Simulation summary

At the HSE06 level, Zr₂V₂CuAg₃Ga₈ [Fmm2] (remark: doubtful: the cells may be in different spin or electronic states, so their differences needn't come from the stated change) shows an electronic density of states near the Fermi level (within about 0.4 eV) of 0.412 states/eV per atom and a mixing energy relative to ZrVCu₂Ga₄ and ZrVAg₂Ga₄ in the P4mm structure of -0.363 meV/atom.
At the HSE06 level, Rb₂NaAs (112̄0) [P6₃/mmc] (10.8 Å slab) shows a VBM depth below vacuum of 2.78 eV.
According to PBEsol, GaAl₂BP₄ (112̄0) [P3m1] (9.2 Å slab) has an EA of 4.11 eV.
At the PET-OMAD-S (machine-learned potential) level, PtPd5 [P-6m2] shows a bulk elastic modulus of 209 GPa.
At the HSE12s level, Pt₅PdGe₂Si (010) [Amm2] (22.8 Å slab) shows an electron work function of 4.96 eV.
According to HSE06, the (10-11) surface of Ta7Cr6 [R-3m] (4.2 Å film) has an electron work function of 3.85 eV.
According to HSE06, Mo₃SiGe₅ [C2] has an optical absorption threshold at 10 per micron of 1.230 eV, a reflectance at 589 nm of 56.24 %, a refractive index at a wavelength of 589 nm of 5.457, an Im(ñ) at 589 nm of 2.862, a refractive index at a wavelength of 193 nm of 2.708 and an Im(ñ) at 193 nm of 3.587.
At the r²SCAN+rVV10+SOC level, a neutral Mo-on-Ta antisite defect (Mo(Ta)) (next to 1 Mo, 3 Ta and 4 W) in Ta₃W₄Mo₂ [P3̄m1] (calculated in a cell of 36 atoms) shows an electronic density of states near the Fermi level (within about 0.4 eV) of 0.443 states/eV per atom.
At the HSE12s level, ScHfAu₄ (010) [C2/m] (8.8 Å slab) shows an electronic density of states near the Fermi level (within about 0.2 eV) of 0.361 states/eV per atom.
According to HISS, S substituting for O (S(O)) (site 5 of 8) in SrUSe₂O₈ [P1̄] (1/16 substitution) has a calculated maximum bandgap in the neighbourhood of the Fermi energy of 4.349 eV and a calculated highest occupied to lowest unoccupied eigenvalue gap of 4.349 eV.
At the PET-OMAD-S (machine-learned potential) level, ZnCN₂ [I4̄2d] shows a V/N of 13.0 Å^3/atom. Experiment gives it a volume of 13.16 Å³/atom (293 K, diffraction).
According to HISS, CrNi₅ (101̄0) [P6̄2m] (11.0 Å slab) has a total magnetic moment per atom of 1.26 μB/atom.